First-principles data

CeIn3 in Pm-3m by PBE0 -> formation energy per atom -0.62 eV/atom [experiment: formation enthalpy = -47.88 kcal/mol (AuCu3 type, 298 K, DTA)]
β-uranium(VI) oxide by optB86b-vdW -> average volume per atom 15.2 Å3/atom [experiment: UO3 (Pm-3m): volume = 17.82 Å³/atom (diffraction)]
orthorhombic ZnSiN2 in Pna21 by optB88-vdW -> lattice parameter a 5.271 Å, cell parameter along the b axis 6.293 Å, unit-cell edge length c 5.064 Å [experiment: a = 5.246, b = 6.28, c = 5.022 Å (powder XRD, on the paper's own axes)]
CsSbSe₂ in P2₁/c by optB88-vdW -> lattice parameter a 7.671 Å, cell parameter along the b axis 10.171 Å, unit-cell edge length c 7.545 Å, angle β between lattice vectors a and c 102.48 °